{"compound": "ZrMo", "space_group": "P4/nmm", "method": "r²SCAN", "energy of formation [eV/atom]": 0.01}
{"compound": "Pu5Si3", "space_group": "I4/mcm", "measured": "formation enthalpy -416 kJ/mol (polycrystal, 298 K, exchange reactions)", "method": "r²SCAN", "energy of formation [eV/atom]": -0.59}
{"compound": "LaO6Ra2W", "space_group": "R-3m", "method": "r²SCAN+U", "energy of formation [eV/atom]": -3.00}
{"compound": "InMg5Rh4", "space_group": "P4/mmm", "method": "r²SCAN", "energy of formation [eV/atom]": -0.43}
{"compound": "Ca2MgAu2Al3", "space_group": "Cm", "method": "r²SCAN", "energy of formation [eV/atom]": -0.60}
{"compound": "I2NdPuSb", "space_group": "P3m1", "method": "r²SCAN+rVV10", "energy of formation [eV/atom]": -1.42}
{"compound": "BaN2Pu", "space_group": "P63/mmc", "method": "r²SCAN", "energy of formation [eV/atom]": -1.20}
{"compound": "Br6Cs3K2Tl", "space_group": "C2/m", "method": "r²SCAN+rVV10", "energy of formation [eV/atom]": -1.81}
{"compound": "CaGa2Cl8", "space_group": "C2/c", "method": "r²SCAN+rVV10", "energy of formation [eV/atom]": -1.79}
{"compound": "Eu2O5U", "space_group": "C2/c", "method": "r²SCAN", "energy of formation [eV/atom]": -3.51}
{"compound": "CoMn4V5", "space_group": "P4/mmm", "method": "r²SCAN", "energy of formation [eV/atom]": -0.18}
{"compound": "MnCu4Au", "space_group": "Cmmm", "method": "r²SCAN", "energy of formation [eV/atom]": -0.07}
{"compound": "NiFeTe2", "space_group": "P-4m2", "method": "r²SCAN+rVV10", "energy of formation [eV/atom]": -0.13}
{"compound": "O6PtSr2Te", "space_group": "C2/m", "method": "r²SCAN", "energy of formation [eV/atom]": -1.97}
{"compound": "ClCsCu3O10V2Zn2", "space_group": "C2", "method": "r²SCAN+U", "energy of formation [eV/atom]": -1.73}
{"compound": "CaPtSi2", "space_group": "Cmcm", "method": "r²SCAN", "energy of formation [eV/atom]": -0.86}